Computed values

We ran DD-RSH-CAM on alpha-TeO2 (No. 92) and found that its theoretical smallest direct gap is 4.840 eV and its median energy of the optical transitions is 8.149 eV. Experimentally, TeO2 (P41212) has a smallest direct gap of 3.79 eV (alpha-TeO2 (paratellurite), powder, diffuse reflectance spectroscopy). When C8H8N18O8 (No. 2) (+2% biaxial strain in the (001) plane) is calculated with N12, the theoretical smallest direct gap is 1.662 eV. We ran DD-r²SCANH on C12H4N4S3 (No. 33) (at 3 GPa) and found that its theoretical smallest direct gap is 2.234 eV. We ran SCAN0 on Hf2TiSiO8 (No. 10) (at 6 GPa) and found that its theoretical smallest direct gap is 4.994 eV. When Ba4AgAuO6 (No. 63) (at 10 GPa) is calculated with HSE06 hybrid DFT, the theoretical smallest direct gap is 2.954 eV. When Al5InP2As4 (No. 156) (+2% uniaxial strain along [1-100], other dimensions held) is calculated with HSE06 hybrid DFT, the theoretical smallest direct gap is 1.880 eV, the hole mass (harmonic mean over directions) is 0.311 m_e, the energy relative to the unstrained cell is 3.987 meV/atom and the uniaxial stress, positive in tension is 2.764 GPa. When Li6TaBiO8 (No. 42) is calculated with GW (G0W0@PBEsol), the theoretical smallest direct gap is 4.289 eV. We ran DFT (PBEsol) on Cd2Al3GaS8 (No. 5) and found that its theoretical smallest direct gap is 2.721 eV. When Al7PSb6 (I-4m2) is calculated with CAM-B3LYP (remark: doubtful: the k-mesh, or the interpolation on it, may be too coarse), the theoretical smallest direct gap is 5.982 eV. We ran DFT (PBEsol) on TeO3 (No. 167) (-1.6% uniaxial strain along [0001]) and found that its theoretical smallest direct gap is 1.494 eV. We ran HSE06 hybrid DFT on Al5N3PAs (No. 44) (-0.5% biaxial strain in the (010) plane) and found that its theoretical smallest direct gap is 0.950 eV. When Cs2AuAs (No. 63) (on the lattice of Cs2AuSb) is calculated with GW (G0W0@PBEsol), the theoretical smallest direct gap is 1.288 eV. When Ag5FI4 (No. 139) is calculated with DFT-LDA (remark: doubtful: the gap is so narrow that the bands may be crossed or inverted), the theoretical smallest direct gap is 0.629 eV. We ran HSE06@PBE on HfSn4Se10 (No. 164) (+1.5% biaxial strain in the (0001) plane, other dimensions held) and found that its theoretical smallest direct gap is 1.623 eV. When ordered CaS0.8Se0.2 (No. 12) is calculated with HSE06 hybrid DFT, the theoretical smallest direct gap is 3.748 eV. We ran EV93 on SO2 (No. 41) (at 6 GPa) and found that its theoretical smallest direct gap is 3.249 eV. When CuInTe2 (No. 31) is calculated with B1WC, the theoretical smallest direct gap is 0.367 eV. Experiment gives CuInTe2 (I-42d) a band gap of 0.95 eV. When Ga2Te3 (No. 44) is calculated with vdW-DF-C09 (remark: doubtful: the gap is so narrow that the bands may be crossed or inverted), the theoretical smallest direct gap is 0.164 eV. When As2SSe2 (No. 12) (at 2 GPa) is calculated with rMS-RPBEl, the theoretical smallest direct gap is 0.778 eV. We ran PBE0-1/3 on Mg2HgZnSe3S (No. 8) (at 4.5 GPa) and found that its theoretical smallest direct gap is 3.660 eV. We ran HSEsol on Al3InN4 (Pm-3m) and found that its theoretical smallest direct gap is 4.517 eV and its median energy of the optical transitions is 9.319 eV. We ran rev-vdW-DF2 on GeAt2 (P63mc) (on the lattice of SnAt2) and found that its theoretical smallest direct gap is 1.450 eV. When MgSnBi2 (No. 122) (at 6 GPa) is calculated with HSE06 hybrid DFT, the theoretical smallest direct gap is 0.291 eV. We ran HSE06 hybrid DFT on MgZn2WN4 (No. 121) and found that its theoretical smallest direct gap is 3.564 eV. We ran DFT-LDA on AgZnNbO4 (No. 82) (on the lattice of AgZnVO4) and found that its theoretical smallest direct gap is 2.461 eV. We ran HSE06 hybrid DFT on Pb3Zn2S2Te3 (Imm2) (on the lattice of Cd3Zn2S2Te3) and found that its theoretical smallest direct gap is 0.531 eV. We ran HSE06 hybrid DFT on Ag2CdZn3Ga2S8 (No. 1) and found that its theoretical smallest direct gap is 2.699 eV. When Sb2STe2 (P2/m) (+2% uniaxial strain along [010]) is calculated with HSE06+D3, the theoretical smallest direct gap is 0.554 eV, the median energy of the optical transitions is 2.288 eV, the energy relative to the unstrained cell is 2.335 meV/atom and the uniaxial stress, positive in tension is 1.247 GPa. We ran vdW-DF-C09 on Li2PtH6 (No. 225) and found that its theoretical smallest direct gap is 4.311 eV. When SrLa2Te2F4 (I4/mmm) (+2% uniaxial strain along [001], other dimensions held) is calculated with HSE12s, the theoretical smallest direct gap is 1.368 eV. We ran r2SCAN meta-GGA on Pb2Ti4O9F2 (No. 12) and found that its theoretical smallest direct gap is 3.029 eV. We ran WC on AgCuHgZrS4 (No. 82) and found that its theoretical smallest direct gap is 0.850 eV.